Simulation summary

FeB-type NiY by PET-OMat-S (machine-learned potential) → cell volume per atom 20.2 Å³ per atom; vs expt.: volume 20.34 Å³/atom (diffraction)
NiCoSi4 [P4/mmm], (101) slab, slab thickness = 6.2 Å by PBEsol → E_vac − E_F 5.04 eV
xenotime YPO4 [I4_1/amd] by TPSS → m_e* 1.52 m0
Hf3Si3N8 [R3] by PET-OMAD-S (machine-learned potential) → cell volume per atom 11.6 Å³ per atom
TiBi2MgO6 [R-3] by LAK → theoretical E_g^dir 3.087 eV
NbTi3N4 [P4/mmm] by PBEsol → density of states N(E) averaged over approximately E_F ± 0.2 eV 0.418 states/eV per atom
SnGe2S3Se3 [P31m], sheet, 2 layers by r²SCAN+rVV10 (remark: doubtful) → CBM depth below vacuum 5.40 eV
SnGe3Si8 [P3m1], B substituting for Si (site 4 of 8), 1 in 24 by PBE → theoretical E_gap (HOMO-LUMO) 0.000 eV
WC-type NbN [P-6m2], (11-20) slab, slab thickness = 5.9 Å by r2SCAN → density of states N(E) averaged over approximately E_F ± 0.2 eV 0.585 states/eV per atom
TiHfO4 [C2/m], (100) slab, slab thickness = 10.1 Å by PBE (remark: doubtful: it includes the strain energy of another functional's geometry) → surface energy per unit area 0.90 J/m²
LaY [P3m1], (11-20) surface, 7.4 Å film by PBE → E_vac − E_F 2.80 eV
MoS2, neutral S_Mo defect in a sheet, in-plane strain ε_xx = ε_yy = -2.4%, 36 atoms per cell by PBE → CBM depth below vacuum 5.02 eV
CdGeP2 chalcopyrite, In_Cd defect, doped with 25% indium by r2SCAN → theoretical largest gap near E_F 0.824 eV, theoretical E_gap (HOMO-LUMO) 0.000 eV; vs expt.: undoped CdGeP2 (chalcopyrite, I-42d): band gap 1.72 eV
MoWS3Se [P3m1], Fe_Mo defect, sublattice concentration 1/4 by r²SCAN+D3(BJ) → cell spin magnetic moment 2.067 μ_B, maximum local spin moment 2.429 μ_B
cubic Na3SbS4 by r2SCAN → formation energy from the elements -0.95 eV atom⁻¹
VLiOS [R3m], (11-20) slab, slab thickness = 7.4 Å by PBEsol (remark: doubtful: the cells may differ in a second way, such as a distortion that only some of them made, so their differences needn't come from the stated change) → surface energy per unit area 0.47 J/m²